Computed values

Crystal  Symmetry  Case  Method  Remark  Result  measured
ordered Sn0.25Ge0.25Si0.5O2  No. 65  -1.6% biaxial strain parallel to (001)  HSE03  -  calculated smallest valence-to-conduction band gap at the same k-point 4.014 eV  -
14H-SiC  -  +1.6% uniaxial deformation along [1-100]  GFN1-xTB (tight binding)  -  electron effective mass 0.62 m₀  unstrained SiC (α, P63mc): electron mass = 0.6 m_e (averaged effective mass)
Li2AgBi  No. 216  +0.5% uniaxial deformation along [001]  r2SCAN  -  average volume per atom 19.5 Å³ per atom  unstrained Li2AgBi (F-43m): volume = 19.10 Å³/atom (diffraction)
ordered NiSn0.75Si0.25  No. 6  -  r2SCAN  -  shortest Si–X distance (X in the first shell) 2.249 Å; maximum first-shell bond length around silicon 2.480 Å  -
YAlN2  No. 156  -  PBEsol  -  calculated smallest valence-to-conduction band gap at the same k-point 2.396 eV  -
ZrRuPtSi2  I-4m2  -  MS2  -  average volume per atom 15.4 Å³ per atom  -
ordered Ba0.5Sr0.5Zr0.5Ti0.5O3  No. 25  -1.6% uniaxial deformation along [001]  PBEsol  -  reciprocal of the direction-averaged inverse hole effective mass 1.294 m₀; E_strained − E_unstrained 2.653 meV atom⁻¹; uniaxial stress σ (positive in tension) -3.987 GPa  -
WS3  No. 221  P = 4 GPa  PBE  -  electronic density of states near the Fermi level (within about 0.2 eV) 0.600 states/eV per atom; ⟨vF⟩ 5.628 10⁵ m/s  -
LiAg2Sb  No. 225  -  PBEsol  -  electronic density of states near the Fermi level (within about 0.2 eV) 0.120 states/eV per atom  -
ordered In0.5Ga0.5Sb  No. 156  -  LAK  -  E_f -0.28 eV/atom  -
WTiO4  P-421m  +4.5% biaxial strain in the (001) plane  PBE  doubtful: the average over energy may be far from the value at the Fermi level itself, and can even change the other way  electronic density of states near the Fermi level (within about 0.4 eV) 0.422 states/eV per atom  -
Zr3SiO8  Pmm2  on the lattice of Zr3TiO8  LDA  -  mean NN distance 1.912 Å; avg. NN distance at the Si site (4 neighbors) 1.808 Å  -
Ag2S  No. 224  -  r2SCAN  -  crystallographic density Dx 5.271 g/cc; mean NN distance 2.332 Å; lattice parameter along the a axis 5.385 Å; avg. NN distance at the Ag site (2 neighbors) 2.332 Å  Ag2S (α, monoclinic, P21/c): density = 7.26 g/cm³ (X-ray)
cubic perovskite PbTiO3  -  -  HSE06  -  calculated bandgap energy 2.76 eV  -
Ti2NbAl5  No. 25  -1% biaxial strain parallel to (100)  PET-OMat-S (machine-learned potential)  -  average volume per atom 16.0 Å³ per atom  -
ordered Ge0.5Si0.5O2  No. 65  -  PET-OMat-S+D3(BJ) (machine-learned potential)  -  average volume per atom 8.7 Å³ per atom  -